Calculated properties

TaS2 (No. 166), nanosheet, N = 2 layers by DFT-PBE -> vacuum work function 5.16 eV [experiment: TaS2 (P63/mmc): work function = 5.6 eV]
Mn3Ir (No. 194), (10-10)-oriented surface, 13.4 Å thick film by r2SCAN+rVV10 (remark: doubtful) -> vacuum work function 4.98 eV